Calculations on Sr2SnO2S2 (#12) with DFT-r2SCAN yield a mean atomic volume of 20.0 Å3/atom.

With DFT (LDA), we obtain for Ir3Si2 (#164) (-2% (0001) biaxial strain) a mean atomic volume of 13.8 Å3/atom.

With DFT-HSE06, we obtain for HfTiNbSn (#99) (-1.6% (001) biaxial strain) a mean atomic volume of 19.1 Å3/atom.

Calculations on Pt5Ni2 (I4/mmm) (+1% uniaxial strain along [110]) with DFT-PBEsol yield a mean atomic volume of 13.8 Å3/atom.

Calculations on Ti3In5 (#65) with r²SCAN+SOC yield a mean atomic volume of 19.9 Å3/atom.

With MACE-MPA-0 (machine-learned potential), we obtain for Ti8Co7Ir (I4/mmm) (at 8 GPa) a mean atomic volume of 13.0 Å3/atom.

Calculations on Cd3HgZn6S10 (#6) with DFT-r2SCAN yield a mean atomic volume of 21.9 Å3/atom.

Calculations on elemental nitrogen (#136) with MACE-MPA-0+D3(BJ) (machine-learned potential) (remark: doubtful: it relaxed to a cell whose proportions differ from the given one's by over 8%) yield a mean atomic volume of 24.2 Å3/atom.

Calculations on Ni3AgSn3 (Cm) with DFT-PBEsol yield a mean atomic volume of 16.8 Å3/atom.

Calculations on Pt2B (#194) with DFT-PBEsol yield a mean atomic volume of 12.5 Å3/atom.

With DFT-HSE06, we obtain for γ-TiCu (#129) a mean atomic volume of 14.2 Å3/atom. As measured, it has a volume of 14.22 Å³/atom (diffraction).

With DFT-PBEsol, we obtain for Zr2TiGa3 (#123) a mean atomic volume of 17.3 Å3/atom.

With r²SCAN+SOC, we obtain for CsTlTcFCl5 (#44) a mean atomic volume of 27.3 Å3/atom.

With SevenNet-l3i5 (machine-learned potential), we obtain for Ag2ZnSiS4 (I-4) a mean atomic volume of 21.4 Å3/atom.

Calculations on Mg2HfTiN4 (#2) (ordered P-1 structure) with DFT-PBEsol yield a mean atomic volume of 10.4 Å3/atom.

With DFT-r2SCAN, we obtain for Cu2B2S3Se (Pc) a mean atomic volume of 14.7 Å3/atom.

With GFN1-xTB (tight binding), we obtain for In5Ga2AlN8 (#156) a mean atomic volume of 15.5 Å3/atom.

Calculations on SnSb2O6 (#15) with DFT (LDA) yield a mean atomic volume of 12.5 Å3/atom.

Calculations on NbPt3 (#221) (under uniaxial strain of +0.75% in the [001] direction) with r²SCAN+SOC yield a mean atomic volume of 15.7 Å3/atom. In the lab, unstrained NbPt3 (P21/m) shows a volume of 15.35 Å³/atom (diffraction).

Calculations on Sr3CaAu6Ag2 (#22) (pressurized to 0.5 GPa) with DFT-r2SCAN yield a mean atomic volume of 24.7 Å3/atom.

Calculations on Cr3C2 (Pnma) (at 3 GPa) with DFT-HSE06 yield a mean atomic volume of 8.3 Å3/atom. As measured, Cr3C2 (Pnma) at ambient pressure has a volume of 8.98 Å³/atom (diffraction).

With DFT-PBEsol, we obtain for Sr2FeCrSe6 (#225) (pressurized to 2 GPa) a mean atomic volume of 22.2 Å3/atom.

With DFT-PBEsol, we obtain for Ag2SiSeTe2 (Cmc21) (-0.8% biaxial strain in the (100) plane) a mean atomic volume of 27.2 Å3/atom.

Calculations on SrCd2As2 (P-3m1) (+1.6% uniaxial strain along [0001]) with SevenNet-0 (machine-learned potential) yield a mean atomic volume of 26.8 Å3/atom.